Calculated properties

[r2SCAN] Al₃CuGa₄La₂ [C222, orthorhombic], Ni substitutional on Al (5-fold site), 1/9 substitution: density of states within about 0.4 eV of the Fermi energy = 0.284 states/eV per atom
[vdW-DF-cx] CrNi₅Rh₂ [Pbam, orthorhombic]: density of states within about 0.4 eV of the Fermi energy = 1.512 states/eV per atom
[HISS] BaInMgPt₂ [I-4m2, tetragonal], Ni substitutional on Pt, 25% Ni doping: density of states within about 0.4 eV of the Fermi energy = 0.409 states/eV per atom
[r2SCAN] Sc2BiS [R-3m], Se substituting for S, 1 in 7: density of states within about 0.4 eV of the Fermi energy = 0.480 states/eV per atom
[r2SCAN] Zr4P3S [R-3m], Ta substituting for Zr (next to 6 P), 1 in 16 (remark: doubtful: the cells may differ in a second way, such as a distortion that only some of them made, so their differences needn't come from the stated change): density of states within about 0.4 eV of the Fermi energy = 0.409 states/eV per atom
[HLE17] Heusler Au₂HfIn, Pb substitutional on In, 1/8 substitution: density of states within about 0.4 eV of the Fermi energy = 0.399 states/eV per atom
[r2SCAN+rVV10] MnPd6Bi [P4/mmm]: density of states within about 0.4 eV of the Fermi energy = 0.595 states/eV per atom, spin polarization near EF = -1.79 %, largest atomic spin magnetic moment = 4.324 μ_B
[PBEsol] CuF₅Fr₂ [P4/mmm, tetragonal], neutral vacant Fr site, periodic cell with 32 atoms: density of states within about 0.4 eV of the Fermi energy = 0.343 states/eV per atom, spin polarization near EF = 45.43 %, net spin magnetisation per cell = 2.472 μ_B, largest atomic spin magnetic moment = 0.354 μ_B
[optPBE-vdW] Ga₂YZn₆ [P4/mmm, tetragonal]: density of states within about 0.4 eV of the Fermi energy = 0.256 states/eV per atom
[r2SCAN+rVV10] CoRhTa₄ [P4/mcc, tetragonal], Fe substitutional on Co, 1/4 substitution: density of states within about 0.4 eV of the Fermi energy = 0.817 states/eV per atom
[PBEsol] O₄V₂Zn [I4₁/amd, tetragonal] (remark: not the ground state): density of states within about 0.4 eV of the Fermi energy = 0.651 states/eV per atom, spin polarization near EF = 71.71 %, largest atomic spin magnetic moment = 1.396 μ_B [experiment: ordered moment 0.65 μB (for V, 1.8 K, neutron powder diffraction)]
[r2SCAN] Nb2Mn3Pt [P63/mmc]: density of states within about 0.4 eV of the Fermi energy = 0.916 states/eV per atom
[r2SCAN] Ga2Al2N3P [R3m], Ge substituting for Al (3-fold site), 1 in 8: density of states within about 0.4 eV of the Fermi energy = 0.121 states/eV per atom
[HSE06] La₅Mg₄Sr [P4/mmm, tetragonal]: density of states within about 0.4 eV of the Fermi energy = 0.915 states/eV per atom
[PBEsol] Al₃Ga₃Y₂ [R-3m, rhombohedral]: density of states within about 0.4 eV of the Fermi energy = 0.358 states/eV per atom
[HSE06] Al₃RhRu₂ [P4/mmm, tetragonal], neutral vacant Al site (next to 8 Ru), periodic cell with 24 atoms: density of states within about 0.4 eV of the Fermi energy = 0.540 states/eV per atom